DFT results

Compound; Space group; lab value; Functional; Heat of formation [eV atom⁻¹]
rhombohedral LaAg₂Zn₉; R3̄m, No. 166; -; DFT (r2SCAN); -0.2
K3AgCu2F9; P-3m1; -; DFT (r2SCAN); -2.3
tetragonal La₄Au₂N; I4/mmm, No. 139; -; DFT (r2SCAN); -0.9
tetragonal La₂MnZn₃Ge₄; P4̄m2, No. 115; -; DFT (r2SCAN); -0.5
tetragonal TaZn₂Ga; P4/mmm, No. 123; -; DFT (r2SCAN); -0.2
tetragonal Cr₃Ga; P4/mmm, No. 123; Cr3Ga (Pm-3n): formation enthalpy -47.1 kJ/mol (give or take 0.019, by high-temperature direct synthesis calorimetry); DFT (r2SCAN); 0.0
monoclinic Cu₂RuO₅; C2/m, No. 12; -; DFT (r2SCAN); -0.7
tetragonal TiCu₂; I4/mmm, No. 139; -; DFT (r2SCAN); -0.1
Rb2PtF8; C2/m; -; DFT (r2SCAN); -1.9
monoclinic RbK₃Zn₂Pb₂; Pm, No. 6; -; DFT (r2SCAN); -0.2
TiAu4In; Pmmm; -; DFT (r2SCAN); -0.3
Rb2PuI4Cl2; P-1; -; r2SCAN+rVV10; -1.7
rhombohedral Rb₂MgMnBr₆; R3̄m, No. 166; -; r2SCAN+U+rVV10; -1.7
cubic MgPdAgSn; F4̄3m, No. 216; -; DFT (r2SCAN); -0.4
monoclinic RbNaFeCl₄; P2₁, No. 4; -; r2SCAN+U+rVV10; -1.7
rhombohedral La₈AuAs₃Te₄; R3̄m, No. 166; -; r2SCAN+rVV10; -1.7